Simulation summary

PBE0 predicts that α-Sr2V2O7 (P-1) has a theoretical least direct gap of 5.93 eV and a density of 3.97 g/cm³. When it is measured, the band gap is 2.97 eV (powder, UV-visible absorption edge).
HSE06 gives TlSe-type thallium indium disulfide (I4/mcm) a theoretical least direct gap of 1.40 eV. When TlInS2 (monoclinic layered, C2/c) is measured, the smallest direct gap is 2.28 eV (300 K, optical measurements).
HSE06 gives beryllium imide (P4/nmm) a theoretical least direct gap of 4.63 eV.
HSE06 gives Ce2H(NH2)N2 (Pm) a theoretical least direct gap of 2.71 eV.
r2SCAN predicts that ZnB2O4 (R-3) has a theoretical least direct gap of 5.75 eV.
HSE06+D3 gives KLiO (P4/nmm) a theoretical least direct gap of 5.69 eV, a density of 2.88 g/cm³ and an energy above competing phases of -5 meV/atom.
HSE06+D3 gives Pb2HgO2Cl2 (C2/m) a theoretical least direct gap of 3.29 eV, a density of 8.06 g/cm³ and an energy above competing phases of -52 meV/atom.
r²SCAN+rVV10 gives KAgPtCl6 (R3) a theoretical least direct gap of 1.83 eV.